Simulation summary

MS-B86bl gives Y3RhZn2 (P4/mmm) (remark: doubtful) a density of states within about 0.2 eV of the Fermi level of 0.729 states/eV per atom.
HSE gives Co1 Ni9 Pt2 (P-3m1) (+1% isotropic strain within the (0001) plane) a computed band gap of 0.00 eV.
LDA predicts that Br6 In1 Ti1 (R-3) has a density of states within about 0.2 eV of the Fermi level of 0.358 states/eV per atom.
r2SCAN+D3(BJ) gives C28H20N2O4 (C2/c) (at 3 GPa) a change in volume of -11.79 %.
r2SCAN+rVV10 gives tungsten diselenide (WSe2) (P-6m2) a hole mass (harmonic mean over directions) of 0.921 m_e. Measurements on WSe2 (monolayer, P63/mmc) find a hole mass of 0.45 m_e (monolayer, temperature dependence of Shubnikov-de Haas oscillation amplitude).
HSE gives chalcopyrite magnesium silicon arsenide (I-42d) (-4.5% isotropic strain within the (100) plane) a computed smallest direct gap of 1.509 eV, a median energy of the optical transitions of 5.181 eV, an energy relative to the unstrained cell of 31.99 meV/atom and a mean in-plane stress, positive in tension of -5.078 GPa. In experiments on unstrained MgSiAs2 (I-42d), the optical gap is 1.83 eV (at an unstated temperature).
MACE-MPA-0 (machine-learned potential) gives Mo1 Pt1 W2 (R-3m) a lowest optical phonon at the zone centre (negative if imaginary) of -50.38 cm⁻¹.
HSE gives Cl1 O6 Rh1 Sr1 (P312) (remark: doubtful: two programs disagree under PBEsol) a computed smallest direct gap of 3.509 eV.
HSE gives Cd6 Se1 Te5 (P3m1) a volume of 34.3 Å³ per atom.
GGA-PBEsol gives ordered Hg0.5Cd0.5S (R3m) a volume of 25.2 Å³ per atom.
BEEF-vdW predicts that La1 Mg2 Ni1 (Cmcm) has an energy of formation of -0.27 eV per atom.
PET-OMat-S (machine-learned potential) gives Hf4TiNbN6 (P3m1) a bulk modulus of 258 GPa.
HSE predicts that ordered Li2ScAlSe1.5S2.5 (P1) has a computed band gap of 3.85 eV.
HSE gives Al6 Co1 Rh5 (Cmmm) a volume of 12.8 Å³ per atom.
HSE predicts that Al1 F6 Ir1 (R-3) has a volume of 11.8 Å³ per atom.
LDA gives C1 Co2 Li1 Rh1 (P4/mmm) a net moment of 0.37 μB per atom.